Simulation summary

r2SCAN gives Zn5Hg3S8 (space group P3m1) (remark: without LO-TO splitting) a highest zone-center phonon frequency of 338 cm-1.

r2SCAN gives Sr₃Ga₃Ge₂SbO₁₄ (space group P321) ((0001) in-plane biaxial strain of +1.5%) (remark: without LO-TO splitting) a highest zone-center phonon frequency of 822 cm-1.

rev-vdW-DF2 gives LiBaAs (space group P6̄m2) (remark: without LO-TO splitting) a highest zone-center phonon frequency of 352 cm-1.

optB86b-vdW predicts that LaZnSi (space group P63/mmc) (remark: without LO-TO splitting) has a highest zone-center phonon frequency of 325 cm-1.

EAM (force field) predicts that Ag₈Al (space group I4/mmm) ((110) in-plane biaxial strain of +3%) (remark: without LO-TO splitting) has a highest zone-center phonon frequency of 222 cm-1.

PBEsol gives Sr₂ZnTe₂F₂ (space group P4̄m2) ((100) in-plane biaxial strain of +2.4%) (remark: without LO-TO splitting) a highest zone-center phonon frequency of 268 cm-1.

SevenNet-l3i5 (machine-learned potential) predicts that HfPdCuIn (space group F-43m) (+1.5% biaxial strain in the (110) plane) (remark: without LO-TO splitting) has a highest zone-center phonon frequency of 167 cm-1.

HSE12s gives La2NiP2 (space group I4/mmm) (+3% biaxial strain in the (100) plane) (remark: without LO-TO splitting) a highest zone-center phonon frequency of 351 cm-1.

r2SCAN predicts that Cu₂SnSiO₆ (space group Pmm2) (shear strain of +1.5% between the [100] and [010] directions) (remark: not the ground state; doubtful: it relaxed to a cell whose proportions differ from the given one's by over 8%; without LO-TO splitting) has a highest zone-center phonon frequency of 960 cm-1.

r2SCAN gives FeCuC5N6O (space group I4mm) (+2.4% biaxial strain in the (001) plane, other dimensions held) (remark: without LO-TO splitting) a highest zone-center phonon frequency of 2245 cm-1.

PET-OMat-S+D3(BJ) (machine-learned potential) predicts that Li₂InGaO₄ (space group I4̄) (at a pressure of 6 GPa) (remark: without LO-TO splitting) has a highest zone-center phonon frequency of 649 cm-1.

PBEsol gives CdCoCu₄O₆ (space group Pmm2) (remark: not the ground state; without LO-TO splitting) a highest zone-center phonon frequency of 555 cm-1.

r2SCAN predicts that InGaAl₄P₆ (space group P3m1) (remark: without LO-TO splitting) has a highest zone-center phonon frequency of 479 cm-1.

vdW-DF-C09 predicts that SrMg2H6 (space group P-31m) (-0.75% biaxial strain in the (11-20) plane) (remark: without LO-TO splitting) has a highest zone-center phonon frequency of 1360 cm-1.

PET-OMat-S (machine-learned potential) predicts that CoPt₂ (space group Immm) (in the RhPt₂ lattice) (remark: without LO-TO splitting) has a highest zone-center phonon frequency of 150 cm-1.

HSE06 predicts that BaAuZn₂ (space group R3m) (remark: without LO-TO splitting) has a highest zone-center phonon frequency of 172 cm-1.

PBEsol predicts that Mo₂Si (space group I4/mcm) (remark: without LO-TO splitting) has a highest zone-center phonon frequency of 483 cm-1.

PBEsol predicts that beta-TaNO (space group P2₁/c) (remark: without LO-TO splitting) has a highest zone-center phonon frequency of 827 cm-1. Experiment gives it a highest zone-centre phonon of 835 cm⁻¹ (powder, Raman at ambient conditions).

PBEsol gives V₅Ag (space group Cmmm) (remark: without LO-TO splitting) a highest zone-center phonon frequency of 297 cm-1.

r2SCAN predicts that CdSb₂ (space group I4₁22) ((110) in-plane biaxial strain of +1.5%) (remark: without LO-TO splitting) has a highest zone-center phonon frequency of 175 cm-1.

PBEsol predicts that Mg₂SeTe (space group P4/mmm) (remark: without LO-TO splitting) has a highest zone-center phonon frequency of 245 cm-1.

PBEsol gives platinum monosulfide (PtS) (space group P4₂/m) (-4.5% strain along the [110] axis, no transverse cell relaxation) (remark: without LO-TO splitting) a highest zone-center phonon frequency of 476 cm-1.

PBEsol predicts that GeSiC₂ (space group R3m) (remark: without LO-TO splitting) has a highest zone-center phonon frequency of 803 cm-1.

r2SCAN predicts that Ge5Si2C (space group P3m1) (-0.75% uniaxial strain along [11-20]) (remark: without LO-TO splitting) has a highest zone-center phonon frequency of 743 cm-1.